Computed values

According to GGA-PBE, Cu3Au-type Au₃Pd (remark: doubtful) has an electronic DOS in a window of about ±0.2 eV centered on the Fermi energy of 0.335 states/eV per atom. At the HSE06@PBE level, HfO₈SiZr₂ (I4̄) shows a computed E_g of 6.13 eV. According to r2SCAN+rVV10, HfMoTe4 (Pmn21) (remark: doubtful: it includes the strain energy of another functional's geometry) has a ΔH_f of -0.45 eV/atom. At the PET-OMat-S (machine-learned potential) level, Au₃FeZr₂ (R3̄m) shows a stiffness matrix element C44 of 54.76 GPa, a Poisson's ratio (Hill) of 0.375, a polycrystalline longitudinal sound velocity of 3.857 km/s, a polycrystalline transverse sound velocity of 1.727 km/s and an elastic-constant Debye temperature T_D of 221.2 K. According to r²SCAN, Fe2OS (P-6m2) (at 10 GPa) has a computed E_g of 0.00 eV. At the GGA-PBE level, Zn3As2 (Pn-3m) shows a computed E_g of 0.00 eV. In experiments on Zn3As2 (I41/acd), the band gap is 1.0 eV. At the GGA-PBEsol level, corundum-type In₂S₃ (+3% biaxial strain in the (11-20) plane) shows an average volume per atom of 22.5 Å³/atom. As measured, unstrained In2S3 (R-3c) has a volume of 21.83 Å³/atom (diffraction). According to GGA-PBE, Bi₂CoHf₆ (P6̄2m) (-1.5% biaxial strain in the (0001) plane) has an a of 7.746 Å, a lattice parameter c of 3.683 Å, a density of 13.43 g cm⁻³, an average distance from each atom to its closest neighbor of 2.823 Å, a shortest Hf nearest-neighbour distance of 2.586 Å and a longest Hf–X distance (X = first-shell neighbor) of 3.683 Å. When unstrained Bi2CoHf6 (P-62m) is measured, a = 7.778, c = 3.626 Å (polycrystal, powder XRD). According to PET-OMat-S (machine-learned potential), Ag2Y (Fd-3m) (on the lattice of Li2Y) has an incompressibility of 44 GPa. At the GGA-PBEsol level, cubic O₂Zr (Fm3̄m) shows an a of 5.064 Å, a density of 6.301 g cm⁻³ and an average distance from each atom to its closest neighbor of 2.193 Å. Experimentally, it has a = 5.07 Å (fluorite) and a density of 6.09 g/cm³ (cubic fluorite). At the MS2 level, O₄ScTa (P4̄m2) (remark: doubtful: it includes the strain energy of another functional's geometry) shows a ΔH_f of -3.21 eV/atom. According to rev-vdW-DF2, SnMoSe4 (P-6m2) (-1% biaxial strain in the (0001) plane) has an average volume per atom of 22.8 Å³/atom. According to GGA-PBE, F₃O₄PSn₃ (R3) has an a of 12.33 Å, a lattice parameter c of 4.725 Å, a density of 4.069 g cm⁻³, an average distance from each atom to its closest neighbor of 1.862 Å, a shortest F nearest-neighbour distance of 2.116 Å and a longest F–X distance (X = first-shell neighbor) of 2.323 Å. As measured, F3O4PSn3 (R3) has a = 11.87, c = 4.69 Å (diffraction). At the GGA-PBEsol level, rutile MoO₂ (P4₂/mnm) (+3.6% uniaxial strain along [001]) shows a largest atomic spin magnetic moment of 1.726 μ_B. According to GGA-PBE, rock-salt InN (Fm-3m) (remark: without LO-TO splitting) has a top zone-centre optical mode of 244 cm-1. When InN (F-43m) is measured, the highest zone-centre phonon is 457 cm⁻¹ (film, Raman scattering). According to GLLB-SC, Se₄SnZr (I4̄) (+2% biaxial strain in the (001) plane) has an electron band mass of 0.64 m₀. At the PBE+D3(BJ) level, Bi₂Te₃ (R3̄m) (-2% biaxial strain in the (0001) plane) shows a perpendicular strain ε_⊥ along the (0001) normal of 2.209 %. At the GGA-PBEsol level, RhZr (Pm3̄m) shows an electronic DOS in a window of about ±0.2 eV centered on the Fermi energy of 0.934 states/eV per atom and a Fermi velocity averaged over the Fermi surface of 5.584 10⁵ m/s. According to PET-OMat-S (machine-learned potential), AlHfPtZr (F4̄3m) has an incompressibility of 118 GPa. At the RPBE level, HfIn₂O₄Pb (P3̄m1) shows an electronic DOS in a window of about ±0.2 eV centered on the Fermi energy of 0.272 states/eV per atom. According to MACE-MPA-0 (machine-learned potential), ordered MnS₀.₅Se₀.₅ (P3m1) has an incompressibility of 40 GPa. According to PBE+D3(BJ), GaIn₂S₃Se (P3m1) (at 3 GPa) has an a of 3.863 Å, a lattice parameter c of 12.48 Å, a density of 4.886 g cm⁻³, an average distance from each atom to its closest neighbor of 2.454 Å, a shortest In nearest-neighbour distance of 2.502 Å and a longest In–X distance (X = first-shell neighbor) of 2.753 Å. At the GGA-PBEsol level, SnSiC2 (P63mc) (on the lattice of PbSiC2) shows an average distance from each atom to its closest neighbor of 1.993 Å and a ⟨d_NN⟩ (Sn site, 4-fold coordination) of 2.170 Å. At the GGA-PBEsol level, Mn2AlTaO6 (Fm-3m) (on the lattice of Mg2AlTaO6) shows an electron band mass of 0.27 m₀.